First-principles data

Task: estimate the PET-OMat-S+D3(BJ) (machine-learned potential) result for In3GaAlSb5 (Cm).
Answer: shear modulus (Hill average) 21.27 GPa and Young's modulus (Hill average) 55.10 GPa

In experiments on unstrained FePt (P4/mmm), the volume is 13.70 Å³/atom (diffraction).
Task: estimate the WC result for L10 FePt (P4/mmm) (+0.8% biaxial strain in the (001) plane).
Answer: volume 13.7 Å³ per atom

As measured, unstrained MoN (P63mc) has a volume of 10.01 Å³/atom (diffraction).
Task: estimate the MACE-MPA-0 (machine-learned potential) result for NiAs-type molybdenum mononitride (-1.5% uniaxial strain along [1-100]).
Answer: volume 9.9 Å³ per atom

Q: What does DFT-PBEsol give for Zr4WC5 (R-3m) (-1% biaxial strain in the (0001) plane)?
A: The calculated band gap is 0.00 eV.

When Ta2O5 (phase not stated) is measured, the formation enthalpy is -489 kcal/mol (298 K).
Task: estimate the DFT-r2SCAN result for ditantalum pentoxide (Pmmn) (remark: doubtful: it includes the strain energy of another functional's geometry).
Answer: formation energy -3.10 eV per atom

Q: What does DFT-PBE give for wurtzite carborundum (started as wurtzite)?
A: The energy relative to the R3m structure is 4.38 meV/atom.

Task: estimate the DFT (LDA) result for ordered In0.5Ga0.5Se0.5Te0.5 (R3m) (+1.5% biaxial strain in the (0001) plane) (remark: without LO-TO splitting).
Answer: highest zone-center phonon frequency 253 cm⁻¹

Q: What does SCAN give for anhydrous magnesium chloride (P42/mnm) (-1% biaxial strain in the (001) plane)?
A: The mean electron effective mass is 0.38 electron masses.